We ran MACE-MPA-0 (machine-learned potential) on rhombohedral SrTiO₃ (R3m, No. 160) and found that its volume is 12.4 A^3/atom. Experiment gives SrTiO3 (Pm-3m) a volume of 11.85 Å³/atom (diffraction).
We ran PET-OMAD-S (machine-learned potential) on TiO2 (Fd-3m) (-1.5% biaxial strain in the (110) plane) and found that its E_strain is 3.092 meV atom⁻¹ and its ⟨σ_∥⟩ (tension positive) is -1.331 GPa.
When orthorhombic ZrTa₂WC₄ (Cmmm, No. 65) (+3% biaxial strain in the (010) plane) is calculated with DFT-PBE, the longest C bond length in the first coordination shell is 2.369 Å and the ε_zz (z normal to the (010) plane) is -0.885 %.
We ran DFT-PBEsol on Ta2NbW2C5 (C2/m) (-1.5% uniaxial strain along [001]) and found that its calculated E_gap is 0.00 eV.
We ran DFT-r2SCAN on monoclinic Hf₂TiVO₈ (Cm, No. 8) (+2% biaxial strain in the (100) plane) and found that its net magnetization is 0.08 μ_B/atom.
When a sheet of WSTe is calculated with revPBE (remark: doubtful), the IP is 4.19 eV.
When AgCrSe2 (R3m) (+1% biaxial strain in the (0001) plane) is calculated with DFT (LDA), the lowest ω_opt(Γ) (< 0 if imaginary) is 57.97 cm-1.
When orthorhombic ordered Mo₀.₇₅W₀.₂₅S₂ (Imm2, No. 44) (+1% biaxial strain in the (010) plane) is calculated with optB88-vdW, the E_strain is 3.078 meV atom⁻¹ and the ⟨σ_∥⟩ (tension positive) is 2.626 GPa.
When zinc blende BP (F4̄3m, No. 216) (-1.2% biaxial strain in the (110) plane) is calculated with GW (G0W0@PBE), the calculated E_gap is 1.78 eV. When unstrained BP (F-43m) is measured, the band gap is 2.1 eV.
We ran PET-OMAD-S (machine-learned potential) on orthorhombic Ba₂SbNbO₆ (Amm2, No. 38) (at 7.5 GPa) (remark: doubtful) and found that its volume is 13.9 A^3/atom.
We ran DFT (LDA) on cubic CeFe₄P₁₂ (Im3̄, No. 204) (on the lattice of CeOs4P12) and found that its calculated E_gap is 0.25 eV. Experimentally, unstrained CeFe4P12 (filled skutterudite, Im-3) has an optical gap of 0.23 eV (optical).
We ran LAK on BaCaTi2O6 (Cmcm) (on the lattice of SrCaTi2O6) and found that its calculated E_gap is 2.56 eV.
When a sheet of MgP2SnS6 (-1.6% biaxial strain in its plane) is calculated with HSE06@PBE, the calculated minimum vertical band gap is 3.111 eV.
We ran DFT-PBE on monoclinic LiZr₂S₄ (C2/m, No. 12) (-3.6% biaxial strain in the (100) plane) and found that its D(E) averaged from about 0.2 eV below to about 0.2 eV above E_F is 0.281 states/eV per atom, its E_strain is 28.05 meV atom⁻¹ and its ⟨σ_∥⟩ (tension positive) is -6.420 GPa.
When trigonal ZrTa₂C₃ (P3̄m1, No. 164) is calculated with DFT-r2SCAN, the volume is 11.7 A^3/atom.
When monoclinic YInSi₂O₇ (C2, No. 5) is calculated with rSCAN, the calculated minimum vertical band gap is 4.396 eV.
We ran PET-OMAD-S+D3(BJ) (machine-learned potential) on InGa2N3 (Cm) (-1% biaxial strain in the (100) plane) and found that its E_strain is 2.740 meV atom⁻¹ and its ⟨σ_∥⟩ (tension positive) is -3.595 GPa.
We ran DFT-PBE on a two-dimensional (2D) nanosheet of InAsSTe₂ and found that its D(E) averaged from about 0.2 eV below to about 0.2 eV above E_F is 0.148 states/eV per atom.
We ran DFT-PBE on cubic FeSi (Fm3̄m, No. 225) (remark: not the ground state) and found that its net magnetization is 0.58 μ_B/atom. Experiment gives FeSi (phase not stated) a saturation moment per atom of 0.1 μB (5 K, disordered alloy, per Fe atom, magnetisation measurements).
When MoVS4 (P-6m2) (+1% biaxial strain in the (0001) plane, other dimensions held) is calculated with DFT (LDA), the D(E) averaged from about 0.2 eV below to about 0.2 eV above E_F is 0.526 states/eV per atom, the largest local spin magnetic moment μ_spin is 0.000 Bohr magnetons, the spin polarisation near the Fermi level is -16.36 %, the E_strain is 3.280 meV atom⁻¹ and the ⟨σ_∥⟩ (tension positive) is 2.993 GPa.
When rhombohedral FeZnPBr (R3m, No. 160) is calculated with rev-vdW-DF2 (remark: not the ground state), the ΔE_f is -0.11 eV per atom.
We ran MACE-MPA-0 (machine-learned potential) on orthorhombic YTi₂CoH₆ (Amm2, No. 38) (remark: without LO-TO splitting) and found that its top zone-centre optical mode is 1492 cm-1.
We ran r2SCAN+D3(BJ)-ATM on hexagonal Mo₃ReS₈ (P6̄m2, No. 187) (at 6 GPa) and found that its volume is 16.4 A^3/atom.
We ran HSE06@PBE on hexagonal Li₈SnO₆ (P6₃cm, No. 185) and found that its calculated minimum vertical band gap is 4.065 eV.